Simulation summary

- zinc-blende SiGe (F-43m), (110) facet, H-passivated thin film, t = 9.8 Å: HSEsol electron affinity 3.28 eV
- LiCoF4 (P21/c), (010) facet, film thickness 4.8 Å: HSE06 (remark: not the ground state) magnetic moment 0.67 μB per atom
- WZ GaAs, (10-10) facet, film thickness 13.8 Å: PBE+D3(BJ) (remark: doubtful: it includes the strain energy of another functional's geometry) surface energy 0.71 J/m²; vs experiment: GaAs (zinc-blende, F-43m): surface energy = 0.86 J/m² ((110) face)
- Hf4Co7Ge6 (Im-3m), neutral vacancy on the cobalt sublattice (V_{Co}) (4-fold site), relative to the pure elements, supercell of 34 atoms: PBEsol formation energy 1.88 eV
- CsRb5O6 (Imm2): PBEsol static dielectric constant 6.4
- Si8CGe7 (Amm2), antimony replacing germanium (Sb_{Ge}) (site 2 of 4), x_Sb = 7.14%: PBEsol density of states within about 0.4 eV of the Fermi level 0.080 states/eV per atom
- SnGe2SeTe2 (P3m1): r2SCAN electron effective mass 0.25 electron masses
- MnFeAl2 (P4/mmm), (110) facet, film thickness 6.1 Å: MACE-MPA-0 (machine-learned potential) surface energy 1.78 J/m²
- Hf2TiSiO8 (Pm): PBEsol (remark: doubtful: the cell and its end members may not have kept one structure) energy of mixing from HfTiO4 and HfSiO4 in the P21/m structure 49.78 meV/atom
- 211 MAX phase Nb2AlC: PBE volume 14.6 Å³ per atom
- HfZrTi2N4 (I4/mmm): PBE density of states within about 0.2 eV of the Fermi level 0.393 states/eV per atom
- hexagonal delafossite ScCuO2, (11-20) facet, film thickness 6.5 Å: PBE mean distance to the nearest neighbour 1.877 Å, distance between the film's outermost nuclei 4.821 Å, shortest distance between two atoms 1.829 Å
- A15 Nb3Pt, iron replacing platinum (Fe_{Pt}), x_Fe = 25%: PBEsol lattice constant a 5.103 Å, mean distance from the doped site to its 12 nearest neighbours 2.801 Å, change in volume per atom -1.375 %
- wurtzite ZnSe (P63mc): PBEsol volume 22.4 Å³ per atom; vs experiment: volume = 22.39 Å³/atom (diffraction)
- La2BiO2 (I4/mmm), (101) surface, 7.7 Å film: PBEsol mean distance to the nearest neighbour 2.463 Å, distance between the film's outermost nuclei 6.066 Å, shortest distance between two atoms 2.221 Å
- anti-Th3P4-type La4Sb3, neutral native lanthanum interstitial (La_{i}), 28-atom supercell: PBE+D4 density of states within about 0.4 eV of the Fermi level 0.852 states/eV per atom
- TiSiC2 (P3m1), neutral silicon on the carbon site (Si_{C}) (next to 3 Si and 1 Ti), relative to the pure elements, supercell of 36 atoms: PBEsol formation energy 1.74 eV
- Ga3Al2As4Sb (R3m), (11-20) facet, film thickness 6.1 Å: PBEsol ionization energy 5.06 eV
- CuPt-ordered Ga2AsSb, neutral vacancy on the arsenic sublattice (V_{As}), relative to the pure elements, supercell of 28 atoms: r2SCAN (remark: doubtful: it includes the strain energy of another functional's geometry) formation energy 3.03 eV
- Be3La2As4 (P-6m2): HSE06 theoretical band gap 0.00 eV
- BaLiAgGeSe4 (I-4), neutral Li vacancy, 32-atom cell, from the pure elements: PBEsol formation energy 2.20 eV
- Al4P2AsSb (R3m), (11-20) surface, 8.1 Å film: PBEsol+D3(BJ) ionization energy 5.11 eV
- Ge3Si3N8 (Cc), neutral vacancy on the nitrogen sublattice (V_{N}) (site 2 of 8), 28-atom supercell: LDA net spin moment of the cell 1 μB, largest spin moment on one atom 0.435 μB
- corundum-type In2O3 (R-3c), (0001) facet, film thickness 4.9 Å: PBEsol mean distance to the nearest neighbour 2.031 Å, distance between the film's outermost nuclei 3.125 Å, shortest distance between two atoms 1.999 Å
- TaMoS2Se2 (P-6m2): r2SCAN+rVV10 density of states within about 0.4 eV of the Fermi level 0.420 states/eV per atom
- La3Rh3SnSb2 (Amm2): MACE-MPA-0 (machine-learned potential) formation energy -0.96 eV per atom
- K4ZnAs2 (R-3m), (11-20) surface, 11.4 Å film: PBEsol surface energy 0.30 J/m²
- pyrite-type PtSb2 (Pa-3), Pb substituting for Sb, 12.5% Pb: WC density of states within about 0.4 eV of the Fermi level 0.371 states/eV per atom
- TaWMo5P7 (P3m1), neutral Mo vacancy (site 4 of 5), 42-atom cell: PBEsol density of states within about 0.4 eV of the Fermi level 0.413 states/eV per atom
- GaAlSbAs (R3m), neutral aluminum on the gallium site (Al_{Ga}), 28-atom supercell: r2SCAN mean outward shift of the defect site's first shell of neighbours 0.008 Å, largest shift of a host atom 0.021 Å
- GeH, neutral vacancy on the germanium sublattice (V_{Ge}) in a sheet, 36-atom supercell: PBEsol electron affinity 4.61 eV
- MnS2 (Fd-3m), (001) facet, film thickness 9.3 Å: PBEsol work function 5.57 eV